Computed values

With LDA, we obtain for Ti4GeSi7 (space group C2) a density of states within about 0.4 eV of the Fermi level of 0.345 states/eV per atom.
With PBE, we obtain for MnZnS2 (space group Cm) a largest spin moment on one atom of 3.894 μB.
Calculations on a neutral tellurium-site vacancy (VTe) in altaite (PbTe) (supercell size: 32 atoms, chemical potential limit: Te-rich) with PET-MAD-S 1.6 (machine-learned potential) yield a defect formation energy of 2.26 eV.
Calculations on a (010)-oriented surface of ZrTa (space group Cmmm) (d_slab = 11.9 Å) with PBEsol yield a surface energy of 1.80 J/m².
With LDA, we obtain for GeSiN2O (space group Cm) (remark: doubtful: it includes the strain energy of another functional's geometry) an energy of formation of -1.34 eV per atom.
Calculations on silver substituting for lead (AgPb) (site 1 of 3) in PbGe (space group P3m1) (substituted fraction x = 1/12) with optB88-vdW (remark: doubtful: it includes the strain energy of another functional's geometry) yield a substitution energy of 0.54 eV.
With PBE, we obtain for Zn4SeS3 (space group P-43m) a mean electronic relative permittivity of 6.251, a long-wavelength refractive index (mean over directions) of 2.500 and a birefringence (extraordinary less ordinary index) of 0.000.
Calculations on AuInTe2 (space group R3m) with PBEsol (remark: doubtful) yield a density of states within about 0.4 eV of the Fermi level of 0.223 states/eV per atom.
Calculations on B-Ta2O5 with PBEsol yield a volume of 12.0 Å³ per atom. In the lab, Ta2O5 (Pmmm) shows a volume of 12.73 Å³/atom (diffraction).
Calculations on a (10-10)-oriented surface of K2Pb2Si2O7 (space group P-3) (d_slab = 5.0 Å) with PBE yield a mean distance to the nearest neighbour of 1.882 Å, a distance between the film's outermost nuclei of 4.170 Å and a shortest distance between two atoms of 1.636 Å.
Calculations on nitrogen substituting for oxygen (NO) (3-fold site) in M-YNbO4 (doped with 6.25% nitrogen) with PBEsol yield a lattice constant a of 7.061 Å, a lattice constant b of 10.93 Å, a lattice constant c of 5.078 Å, a mean distance from the doped site to its nearest neighbour of 1.908 Å and a change in volume per atom of 0.787 %.
Calculations on a neutral gallium-site vacancy (VGa) (site 1 of 3) in Ga7Te10 (space group R32) (34 atoms/cell) with PBE yield a net spin moment of the cell of 1 μB and a largest spin moment on one atom of 0.050 μB.
With PBE, we obtain for a (10-10)-oriented surface of NiAl (space group R-3m) (d_slab = 5.5 Å) a surface energy of 1.63 J/m².
With r²SCAN, we obtain for CoNi2Si6 (space group I4/mmm) an energy of formation of -0.42 eV per atom.
With LDA, we obtain for the (101) surface of CaCo2As2 (space group I4/mmm) (3.7 Å film) a work function of 4.75 eV.
With r²SCAN, we obtain for ThCoSi3 (space group I4mm) a volume of 16.3 Å³ per atom.
Calculations on Pb substituting for In in InGaSe2 (space group P-6m2) (12.5% Pb) with HSE06 (remark: doubtful) yield a net spin moment of the cell of 0.500 μB and a largest spin moment on one atom of 0.094 μB.
With PET-OMat-S (machine-learned potential), we obtain for a (100)-oriented surface of Li2VAlO4 (space group Pmmn) (d_slab = 10.1 Å) a surface energy of 0.58 J/m².
Calculations on scandium substituting for tantalum (ScTa) (site 3 of 3) in Ta3WMo3 (space group R3m) (doped at 1 in 12, biaxially strained by -2.25% in the (0001) plane) with PET-OMAD-S (machine-learned potential) yield a substitution energy of 0.74 eV.
With PBE, we obtain for a neutral nitrogen self-interstitial (N_i) in WC-type NbN (-0.5% biaxial (0001) strain, 36-atom supercell, Nb-rich conditions) a defect formation energy of 6.41 eV.
With PBEsol, we obtain for MgCd4Se5 (space group I-4m2) a mean electron mass of 0.08 electron masses.
Calculations on a (100)-oriented surface of In2GaP3 (space group Imm2) (d_slab = 4.0 Å) with LDA yield a surface energy of 0.69 J/m².
Calculations on CuGaI4 (space group I-4) with PBEsol yield a lattice constant a of 6.125 Å and a lattice constant c of 11.32 Å. Measurements on it find a = 6.123, c = 11.497 Å (diffraction).
With PBE, we obtain for cadmium substituting for silver (CdAg) (next to 2 Br and 4 Cl) in Ag2ClBr (space group Imma) (substituted fraction x = 1/16) a substitution energy of -0.06 eV.
With HSE06@PBE, we obtain for a (100)-oriented surface of Al3P2As (space group Pmn2_1) (d_slab = 5.9 Å) an electron affinity of 4.91 eV.
Calculations on Sn4Se5S3 (space group P1) with LDA yield a hole mass (harmonic mean over directions) of 0.362 m_e and an energy of mixing from SnS2 and SnSe2 in the I-42d structure of 3.717 meV/atom.
Calculations on a (0001)-oriented surface of Ti3Pb (space group P6_3/mmc) (d_slab = 9.5 Å) with PBEsol yield a density of states within about 0.2 eV of the Fermi level of 1.552 states/eV per atom.
With PET-OMat-S (machine-learned potential), we obtain for a neutral Hf-on-Si antisite (next to 6 Hf and 2 Si) in C49 HfSi2 (space group Cmcm) (30-atom cell, Si-rich) a defect formation energy of 2.70 eV.
Calculations on a neutral Si-on-Ni antisite in CoNiSi4 (space group P4/mmm) (24-atom cell, from the pure elements) with MACE-MPA-0 (machine-learned potential) yield a defect formation energy of 2.88 eV.
With HSE06@PBE, we obtain for the (010) surface of Ge2N2O (space group Cmc21) (8.8 Å film) a calculated band gap of 2.79 eV.
With r²SCAN, we obtain for a neutral Zr vacancy in ZrTiNO (space group R3m) (28-atom cell) a density of states within about 0.4 eV of the Fermi level of 0.353 states/eV per atom.
Calculations on a (11-20)-oriented surface of TiMoC (space group P3m1) (d_slab = 7.5 Å) with LDA (remark: doubtful: it includes the strain energy of another functional's geometry) yield a surface energy of 3.49 J/m².